DFT results

Calculations on BaGaBi (P3m1, no. 156) with r²SCAN yield a volume of 34.0 Å^3/atom.

With GGA-PBEsol, we obtain for SrMgPd2Si2 (P-3m1, no. 164) a volume of 19.0 Å^3/atom.

Calculations on KRbInCuCl6 (F-43m, no. 216) ((1,1) superlattice) with r²SCAN yield a volume of 25.5 Å^3/atom.

Calculations on Sc2C (Fd-3m) with PET-MAD-S 1.6 (machine-learned potential) yield a volume of 17.4 Å^3/atom.

Calculations on Y2C3N6 (C2/m, no. 12) with PET-OMAD-S (machine-learned potential) yield a volume of 12.5 Å^3/atom.

With r²SCAN, we obtain for HfNiAuAl (P-3m1, no. 164) a volume of 16.2 Å^3/atom.

Calculations on ordered MgSn0.5Si0.5N2 (Pm, no. 6) ((2,2) superlattice) with SCAN yield a volume of 12.2 Å^3/atom.

With GFN1-xTB (tight binding), we obtain for ST12 elemental silicon a volume of 20.2 Å^3/atom. As measured, Si (Fd-3m) has a volume of 20.02 Å³/atom (298 K, diffraction).

With HSE, we obtain for Ba2SrMgS4 (P2/m, no. 10) a volume of 27.4 Å^3/atom.

With PET-MAD-S 1.6 (machine-learned potential), we obtain for RuGe (Pm-3m) a volume of 13.6 Å^3/atom.

Calculations on Cu3Ni3Li2 (R-3m, no. 166) ((2,2) superlattice) with MACE-MPA-0 (machine-learned potential) yield a volume of 11.5 Å^3/atom.

With HSE, we obtain for LaYAl2O6 (P4/mmm) (2 + 2 superlattice) a volume of 10.4 Å^3/atom.

Calculations on ordered NbTaAl0.5Ga0.5 (P-3m1, no. 164) ((2,2) superlattice) with SevenNet-0 (machine-learned potential) yield a volume of 17.3 Å^3/atom.

With GGA-PBEsol, we obtain for AlB2 (aluminium diboride) (P6/mmm, no. 191) a volume of 8.5 Å^3/atom.

Calculations on MnCoGe (P63/mmc, no. 194) with GGA-PBEsol yield a volume of 11.7 Å^3/atom.

With GGA-PBEsol, we obtain for Rb2Pt3Se2S2 (Fmm2, no. 42) ((1,1) superlattice) a volume of 25.7 Å^3/atom.

Calculations on SrNiS3 (P63/mmc) with PET-OMat-S (machine-learned potential) yield a volume of 20.3 Å^3/atom.

Calculations on 3R-tantalum disulphide with DFT-LDA yield a volume of 17.8 Å^3/atom. Experimentally, TaS2 (Fmm2) has a volume of 35.06 Å³/atom (diffraction).

With MACE-MPA-0 (machine-learned potential), we obtain for Ta3Rh (Pm-3n, no. 223) a volume of 16.9 Å^3/atom.

Calculations on Sr2Y2CuAgSeSTe4 (Cm, no. 8) ((2,2) superlattice) with GGA-PBEsol yield a volume of 26.5 Å^3/atom.

Calculations on Ru2Ge (Pnma, no. 62) with MACE-MPA-0 (machine-learned potential) yield a volume of 14.1 Å^3/atom.

With MACE-MPA-0 (machine-learned potential), we obtain for LiAgP2 (Cc, no. 9) (remark: doubtful) a volume of 17.9 Å^3/atom.

With HSE, we obtain for ordered Ga0.5In0.5P0.25As0.75 (Pmm2, no. 25) a volume of 25.0 Å^3/atom.

With GGA-PBEsol, we obtain for Pb3NBi (P63/mmc, no. 194) a volume of 25.2 Å^3/atom.